Computed values

Mn6BSi2 in P-62m, spins ferromagnetic
functional: rMS-RPBEl
net spin moment: 1.8 Bohr magnetons per atom

Hf2CoSi2 in C2/m
functional: r²SCAN
V/N: 15 Å³/atom

FeAuSb4 in P2/m, +3% biaxial strain in the (001) plane
functional: PET-OMat-S (machine-learned potential)
strain-induced change in total energy: 14.91 meV per atom
average in-plane normal stress (+ tensile, − compressive): 3.273 GPa

Cd4HgZnSe6 in P3m1
functional: SG4
elastic constant C33: 87.41 GPa
elastic constant C44: 12.66 GPa
Poisson's ratio ν_H in the Hill approximation: 0.371
longitudinal wave speed c_L in a polycrystal: 3.465 km/s
transverse acoustic velocity v_T in polycrystalline form: 1.567 km/s
θ_D from elastic constants: 174.5 K

ZrPt6Ag in P4/mmm
functional: PET-OMat-S (machine-learned potential)
remark: without LO-TO splitting
highest optical phonon frequency at Γ: 192 1/cm

Ta2VSnSe8 in P3m1
functional: r²SCAN+rVV10
V/N: 23 Å³/atom

Lu3O in P6_3/mcm, -1.6% biaxial strain in the (10-10) plane
functional: r²SCAN
D(E) averaged from about 0.2 eV below to about 0.2 eV above E_F: 0.858 states/eV per atom
average in-plane normal stress (+ tensile, − compressive): -2.470 GPa

Ba2IrAu in R3m, -1.2% biaxial strain in the (0001) plane
functional: PBEsol
average Fermi velocity: 2.414 10⁵ m/s
strain-induced change in total energy: 3.887 meV per atom
average in-plane normal stress (+ tensile, − compressive): -1.302 GPa

CrGa3 in I4/mmm
functional: HSE06
remark: not the ground state
calculated energy gap: 0.0 eV

ordered Sn0.5Ge0.5Se in Pmn2_1
functional: r²SCAN
electron effective mass: 0.32 m0

MgAlInS2Te2 in C2, on the lattice of CdAlInS2Te2
functional: mBJ
calculated direct band gap: 2.255 eV

Pt3S4 in C2/m
functional: r²SCAN+rVV10
formation enthalpy: -0.3 eV per atom

Ni5Au in P4/mmm
functional: PBEsol
D(E) averaged from about 0.2 eV below to about 0.2 eV above E_F: 1.590 states/eV per atom
electron spin polarization in an energy window around E_F: -75.17 %
Hill-averaged shear modulus G_H: 78.98 GPa
isotropic Young's modulus in the Voigt–Reuss–Hill (VRH) scheme: 210.9 GPa
elastic constant C11: 331.6 GPa
elastic constant C12: 141.5 GPa

Sr2LiAgIn4Pb2 in Amm2
functional: PET-OMat-S (machine-learned potential)
V/N: 28 Å³/atom

Cs5AuO2Se in P4/mmm
functional: HSE06
calculated direct band gap: 2.356 eV

MgCo2Cd in P4/mmm
functional: PBEsol+SOC
remark: not the ground state
net spin moment: 0.6 Bohr magnetons per atom

ordered Ta0.5Nb0.5RuCo in Imm2
functional: r²SCAN
calculated energy gap: 0.0 eV

La2Fe17 in R-3m
functional: HSE06
net spin moment: 2.4 Bohr magnetons per atom

Rh2Au in P-3m1
functional: PET-OMat-S (machine-learned potential)
V/N: 15 Å³/atom

cubic ZnTe, +1.2% shear strain between [110] and [001]
functional: MS-B86bl
harmonic average of the effective mass of holes over crystal directions: 0.196 m0
strain-induced change in total energy: 0.519 meV per atom
shear stress: 0.445 GPa
experiment: unstrained ZnTe (zincblende, F-43m): hole mass 0.65 m_e (300 K)

RbInS2 in R-3m
functional: HSE06
calculated direct band gap: 3.150 eV

PbSiOSe2 in P2_12_12_1
functional: r²SCANh
calculated direct band gap: 2.576 eV

mitrofanovite Pt3Te4 in R-3m, at 2 GPa
functional: SOGGA
V/N: 22 Å³/atom
experiment: Pt3Te4 (R-3m) at ambient pressure: volume 23.21 Å³/atom (diffraction)

Sc3TeS2 in P-3m1, at 1 GPa
functional: r²SCAN+D3(BJ)
D(E) averaged from about 0.4 eV below to about 0.4 eV above E_F: 0.559 states/eV per atom

CaTiF6 in R-3
functional: r²SCAN
onset energy of strong light absorption (abs. coeff. 10/μm): 5.744 eV
reflectivity R(λ = 589 nm): 4.679 %
RI at 589 nm: 1.552
k at 589 nm: 0.000
RI at 193 nm: 1.177
k at 193 nm: 1.402

ordered In0.6Ga0.4Sb in I-4m2
functional: SevenNet-l3i5 (machine-learned potential)
minimum optical phonon frequency ω_min at the Γ point (imaginary modes negative): 29.71 1/cm

W4CuAgGa2 in Pm, +1.5% biaxial strain in the (001) plane
functional: r²SCAN
V/N: 16 Å³/atom

Pd3Co3Ni in I4mm
functional: MACE-MPA-0 (machine-learned potential)
V/N: 13 Å³/atom

Tl2PbF2I4 in I4/mmm
functional: SCAN+rVV10
remark: doubtful: it includes the strain energy of another functional's geometry
formation enthalpy: -1.0 eV per atom

Sr4Ga6O12S in I-43m, on the lattice of Sr4Al6O12S
functional: DD-RSH-CAM
calculated energy gap: 5.7 eV

In3Ga2P4As in I-4m2, at 3 GPa
functional: r²SCAN
V/N: 23 Å³/atom

Co3Ni2 in P4/mmm
functional: PBEsol
V/N: 10 Å³/atom